DFT results

Within HSE06, K2Mo3O10 (C2/c) is found to have a calculated direct gap Eg^dir of 4.85 eV and a bandgap calculated with spin–orbit coupling (SOC) of 4.84 eV. Within HSE06, AgGaGeS4 (P1) is found to have a calculated direct gap Eg^dir of 2.65 eV and a bandgap calculated with spin–orbit coupling (SOC) of 2.64 eV. As measured, AgGaGeS4 (Fdd2) has a band gap of 2.8 eV. Within HSE06, orthorhombic NbO(PO4) (Pnma) is found to have a calculated direct gap Eg^dir of 3.76 eV and a bandgap calculated with spin–orbit coupling (SOC) of 3.75 eV. PoSeS (P21/m) was studied in HSE06, where its calculated direct gap Eg^dir equals 1.07 eV, its bandgap calculated with spin–orbit coupling (SOC) equals 0.28 eV and its calculated direct band gap with SOC equals 0.37 eV. La2CuAlS5 (Cmc21) was studied in r2SCAN, where its calculated direct gap Eg^dir equals 1.55 eV. ZnSnSi4O10 (P4/ncc) was studied in HSE06, where its calculated direct gap Eg^dir equals 4.18 eV, its bandgap calculated with spin–orbit coupling (SOC) equals 4.15 eV and its calculated direct band gap with SOC equals 4.15 eV. Rb2NiMnBr6 (Fm-3m) was studied in HSE06, where its calculated direct gap Eg^dir equals 2.65 eV. Rb3PaU3Te8 (R-3m) was studied in HSE06, where its calculated direct gap Eg^dir equals 1.07 eV. LiSr2AtO6 (C2/m) was studied in HSE06, where its calculated direct gap Eg^dir equals 2.82 eV, its bandgap calculated with spin–orbit coupling (SOC) equals 2.85 eV and its calculated direct band gap with SOC equals 2.88 eV. Within HSE06, Na2Ni2FeO6 (C2/m) is found to have a calculated direct gap Eg^dir of 2.30 eV. Within GW (G0W0 from r2SCAN), Al4SiC4 (P63mc) is found to have a calculated direct gap Eg^dir of 2.92 eV, a quasiparticle weight at the valence band maximum of 0.79 and a Z(CBM) of 0.81. Experiment gives it a smallest direct gap of 3.2 eV (hexagonal wurtzite-type Al4SiC4, phase modulated spectroscopic ellipsometry). Within GW (G0W0 from r2SCAN), CaMnF4 (I4/mcm) is found to have a calculated direct gap Eg^dir of 7.38 eV, a bandgap calculated with spin–orbit coupling (SOC) of 7.28 eV, a quasiparticle weight at the valence band maximum of 0.79 and a Z(CBM) of 0.87.